Simulation summary

Within PBEsol, Zr$_{2}$Hf$_{2}$C$_{3}$N (#160) is found to have a formation enthalpy of -1.26 eV per atom.
Pt$_{2}$Ge (#194) (with the lattice vectors of Co$_{2}$Ge) was studied in SCAN, where its calculated energy gap equals 0.00 eV.
Al$_{2}$W$_{3}$Ti$_{3}$C$_{4}$ (#156) was studied in SCAN (remark: doubtful: it includes the strain energy of another functional's geometry), where its formation enthalpy equals -0.41 eV per atom.
FeRuS$_{4}$ (#10) was studied in r²SCAN, where its bulk modulus equals 161 GPa.
Within HSE03, GeZrO$_{4}$ (#115) is found to have a calculated direct band gap of 2.167 eV.
Within LDA, ordered Ba$_{0.75}$Sr$_{0.25}$O (#221) ([110], [001] shear strain component = +0.75%) is found to have a ΔE vs. the undeformed cell of 0.127 meV/atom and a σ$_{shear}$ of 0.291 GPa.
ZrW2 (Fd-3m) (-1.2% uniaxial strain along [111]) was studied in PBEsol, where its volume per atom equals 18.0 Å³ per atom. As measured, unstrained ZrW2 (Fd-3m) has a volume of 18.40 Å³/atom (diffraction).
Within PBEsol, monoclinic cobalt monogermanide ([010], [100] shear strain component = +3%) is found to have a density of states within about 0.2 eV of the Fermi energy of 0.566 states/eV per atom, a ΔE vs. the undeformed cell of 3.967 meV/atom and a σ$_{shear}$ of 3.279 GPa.
Within PET-OMAD-S (machine-learned potential), ordered Hg$_{0.5}$Mg$_{0.5}$S (#186) is found to have a frequency of the lowest Γ-point optical mode (negative values denote imaginary frequencies) of 21.65 cm^-1.
ZnV$_{2}$O$_{6}$ (zinc metavanadate) (#5) ((001) plane strained biaxially by +0.8%) was studied in PBE (remark: doubtful: this method may have relaxed the cell to another structure than the given one), where its harmonic mean of the directional hole effective masses equals 2.310 m0, its ΔE vs. the undeformed cell equals 0.473 meV/atom and its mean biaxial stress (tension positive) equals 0.704 GPa.
In2GeSiO7 (Cm) (+1.2% biaxial strain in the (001) plane) was studied in HSE06@PBE, where its calculated direct band gap equals 4.147 eV.
Ta$_{2}$LiRbO$_{6}$ (#25) was studied in SevenNet-0 (machine-learned potential), where its bulk modulus equals 136 GPa.
Within PBE, ScIn2GaO6 (R3) is found to have a lattice parameter along the a axis of 5.394 Å, a c-axis lattice parameter of 14.35 Å, a density of 6.066 g/cm3 and a mean nearest-neighbor separation of 2.066 Å.
Within PBE, CaAl$_{2}$S$_{4}$ (#227) is found to have a formation enthalpy of -1.25 eV per atom.
Within MS2, NbGeC$_{2}$ (#156) is found to have a density of states within about 0.4 eV of the Fermi energy of 0.208 states/eV per atom.
Within SCAN, Al$_{2}$GaInO$_{6}$ (#146) (remark: doubtful) is found to have a harmonic mean of the directional hole effective masses of 1.698 m0.
Within MACE-MPA-0 (machine-learned potential), CrHf$_{2}$CN$_{2}$ (#139) (remark: not the ground state) is found to have a bulk modulus of 250 GPa.
BaSrTi2O6 (Fm-3m) (-0.8% uniaxial strain along [001]) was studied in PBE, where its ΔE vs. the undeformed cell equals 0.658 meV/atom and its σ$_{uniaxial}$ (tensile > 0) equals -2.030 GPa.
Al$_{3}$Cd$_{5}$ (#38) was studied in PET-OMat-S (machine-learned potential), where its frequency of the lowest Γ-point optical mode (negative values denote imaginary frequencies) equals 13.91 cm^-1.
BaTiO$_{3}$ (barium titanate) (#38) was studied in PBEsol (remark: without LO-TO splitting), where its top zone-centre optical mode equals 513 cm^-1. Experimentally, it has a highest zone-centre phonon of 532 cm⁻¹ (Raman scattering).
cubic perovskite sodium antimonate was studied in MACE-MPA-0 (machine-learned potential), where its bulk modulus equals 149 GPa.
Within PBEsol, α-HMnO$_{2}$ (input space group Pnma, No. 62) (remark: not the ground state) is found to have a highest spin magnetic moment among all atomic sites of 3.675 μB and a total-energy difference E − E_P21/c of 2.43 meV/atom.
HfGeO$_{4}$ (hafnium germanate) (#65) was studied in PBEsol, where its lattice parameter along the a axis equals 6.499 Å, its lattice parameter b equals 6.627 Å, its c-axis lattice parameter equals 3.043 Å, its density equals 7.984 g/cm3 and its mean nearest-neighbor separation equals 1.937 Å.
Within HSE06@PBE, Ta$_{2}$O$_{5}$ (tantalum pentoxide) (#12) ((001) plane strained biaxially by -1%) is found to have a calculated direct band gap of 3.895 eV. Experimentally, unstrained Ta2O5 (Amm2) has a band gap of 4.0 eV (powder, diffuse reflectance).